Simulation summary

We ran HSE06 on Cu2GaAlO4 [P2/m] (on the lattice of Cu2InAlO4) and found that its calculated band gap is 2.48 eV. In the lab, unstrained CuAl0.5Ga0.5O2 (alloy, R-3m) shows a band gap of 2.84 eV (optical absorption).
When 1T-PtTe₂ (-1% equibiaxial strain in (101̄0)) is calculated with r2SCAN+rVV10, the calculated band gap is 0.00 eV. Experimentally, PtTe2 (1T monolayer, P-3m1) has a band gap of 0.51 eV (monolayer, film, scanning tunneling spectroscopy).
We ran GW (G₀W₀@PBE) on tetragonal AlN₂Y [P4̄m2] and found that its calculated band gap is 1.61 eV.
When a two-dimensional structure of S₄SnZr (uniaxial strain of +0.8% in the sheet plane, transverse to the shortest primitive vector) is calculated with HSE06@PBE, the calculated band gap is 1.17 eV.
We ran SCAN on trigonal Al₂Si [P3̄m1] (fixed GaAl₂ cell) and found that its calculated band gap is 0.00 eV.
We ran HSE06 on B2PN [P-4m2] and found that its calculated band gap is 1.40 eV.
We ran SCAN on triclinic As₂In₄NP [P1] and found that its calculated band gap is 0.00 eV.
When cubic CrTe₂ [Pa3̄] (moments aligned ferromagnetically) is calculated with revPBE, the calculated band gap is 0.00 eV.
When hexagonal AlCHfV [P6̄m2] (P3m1-ordered, unlike-pair fraction 0%) is calculated with LDA (VWN), the calculated band gap is 0.00 eV.
When cubic SrSnO3 [Pm-3m] (on the lattice of BaSnO3) is calculated with PBEsol (remark: doubtful: the gap is so narrow that the bands may be crossed or inverted), the calculated band gap is 0.06 eV. Experiment gives unstrained SrSnO3 (Pnma) a band gap of 3.93 eV.
When cubic ordered MnHg₀.₅Cd₀.₅ [Fm3̄m] (uniaxial [111] strain of +1.2%) is calculated with PBE, the calculated band gap is 0.00 eV.
We ran GW (G₀W₀@PBE) on orthorhombic HfO₄Sn [Cmmm] and found that its calculated band gap is 4.18 eV.
We ran r2SCAN on CsCl-type MoTa and found that its calculated band gap is 0.00 eV.
When normal spinel Mg₂O₄Sn [Fd3̄m] (at 2.5 GPa) is calculated with LDA, the calculated band gap is 2.54 eV.
When a sheet of As2Se3 (+2.4% uniaxial strain in its plane, at right angles to a shortest lattice vector, other dimensions held) is calculated with PBE0@PBE, the calculated band gap is 1.78 eV.
We ran r2SCAN+D3(BJ) on hexagonal O₂Si [P6₂22] (at 6 GPa) and found that its calculated band gap is 6.35 eV. In experiments on O2Si (amorphous, fused silica) at ambient pressure, the band gap is 9.0 eV (298 K).
When β-BiI [C2/m] (+2.4% biaxial strain in the (100) plane) is calculated with r2SCAN+D3(BJ), the calculated band gap is 0.68 eV. As measured, BiI (C2/m) has a band gap of 0.14 eV (ARPES on cleaved).
When orthorhombic Ge₂NiPd [Pmn2₁] (uniaxial [100] strain of +0.5%) is calculated with PBE, the calculated band gap is 0.00 eV.
When tetragonal O₅SbTa [I4mm] (at 10 GPa) is calculated with HSE06@PBE, the calculated band gap is 3.75 eV.
When monoclinic CoNiPt₆Si₈ [Cm] is calculated with PBEsol, the calculated band gap is 0.00 eV.
We ran LDA on trigonal MgO₃Zn₂ [P3m1] (-2.4% equibiaxial strain in (0001)) and found that its calculated band gap is 1.08 eV. In experiments on MgO3Zn2 (alloy, P63mc), the band gap is 3.99 eV (film, optical transmission).
We ran PBE on rhombohedral Be₃CdSSe₃ [R3m] and found that its calculated band gap is 2.59 eV.
We ran PBE on tetragonal CaO₆PbTi₂ [P4/mmm] (at 4.5 GPa) and found that its calculated band gap is 1.93 eV.
We ran LDA on trigonal Co₄NiRh [P3m1] and found that its calculated band gap is 0.00 eV.
When high-temperature hexagonal Cl₃CsCu (at 2 GPa) is calculated with PBEsol, the calculated band gap is 0.00 eV. In experiments on Cl3CsCu (perovskite), the optical gap is 2.2 eV (film, direct, UV-Vis Tauc plot).
When orthorhombic S₄SnV [Cmmm] (at 2 GPa) is calculated with LDA, the calculated band gap is 0.00 eV.
We ran HSE06 on rhombohedral PbSeTeZn [R3m] and found that its calculated band gap is 0.00 eV.
When a two-dimensional structure of ClOV (in-plane εxx = εyy = -2%) is calculated with PBEsol, the calculated band gap is 0.00 eV.
When orthorhombic Al₂Ru [Fddd] (uniaxial [100] strain of -1%) is calculated with r2SCAN0, the calculated band gap is 1.30 eV. Experimentally, unstrained Al2Ru (Fddd) has a band gap of 0.3 eV (polycrystal, 95% dense, Arrhenius fit of resistivity above 500 K).
When cubic ordered NaBr₀.₇₅Cl₀.₂₅ [Pm3̄m] is calculated with HSEsol, the calculated band gap is 5.36 eV.
We ran PBE on tetragonal N₅Ta₄ [I4/m] (+1% equibiaxial strain in (110)) and found that its calculated band gap is 0.00 eV.
We ran r2SCAN+SOC on InLa [Pm-3m] (on the lattice of ThLa) and found that its calculated band gap is 0.00 eV.